crystal & space group & system & theory & remark & calculated band gap [eV] & expt. \\
\hline
GaBP2 & P3m1 & (11-20) surface, 3.5 Å film & PBEsol & - & 1.21 & - \\
In4GaP5 & Imm2 & - & PBE & - & 0.78 & Ga0.2In0.8P (alloy, F-43m): band gap = 1.54 eV (single crystal, 300 K, direct, absorption) \\
clinoenstatite-type MgGeO3 & - & (001)-oriented surface, slab thickness = 10.3 Å & LDA & - & 2.08 & bulk MgGeO3 (Pbca): optical gap = 5.68 eV (polycrystal, 295 K, diffuse reflectance) \\
B1 AgCl & - & (001)-oriented surface, slab thickness = 8.2 Å & LDA & - & 0.84 & bulk AgCl (Fm-3m): band gap = 3.25 eV \\
ferroelectric orthorhombic ZrO2 & - & (100)-oriented surface, slab thickness = 10.6 Å & r2SCAN & doubtful: the cells may differ in a second way, such as a distortion that only some of them made, so their differences needn't come from the stated change & 4.19 & bulk ZrO2 (phase not stated): band gap = 5.8 eV (indirect) \\
ZnCdTe2 & P-4m2 & - & HSE06@PBE & - & 1.88 & - \\
MoW2Si6 & C2/m & (100)-oriented surface, slab thickness = 15.6 Å & r2SCAN & - & 0.00 & - \\
Ni2CoSi6 & Immm & (001)-oriented surface, slab thickness = 22.6 Å & RPBE & - & 0.00 & - \\
ScCu2InO4 & C2/m & - & HSEsol & - & 2.50 & - \\
alpha-SnSe & Pnma & - & HSE06@PBE & - & 0.96 & band gap = 0.88 eV (B29) \\
Mg2Au3 & P-3m1 & (0001)-oriented surface, slab thickness = 5.6 Å & PBE+D3(BJ) & - & 0.00 & - \\
Al3Au3Ni2 & P4mm & (110)-oriented surface, slab thickness = 4.6 Å & PBE & - & 0.00 & - \\
1T-HfSe2 & P-3m1 & free-standing 2D crystal, 2 ML & LDA (VWN) & - & 0.44 & bulk HfSe2 (CdI2-type layered hexagonal, P-3m1): band gap = 1.22 eV (single crystal, 300 K, optical absorption) \\
InAlSrS4 & Ama2 & - & HSE06 & - & 3.80 & - \\
GaIn5P6 & P31m & - & HSE06@PBE & - & 1.25 & - \\
AuPd & - & slab model of the (001) surface, ~12 Å thick ({111} of the parent cubic lattice), outermost Pd replaced by Pt & LDA & - & 0.00 & - \\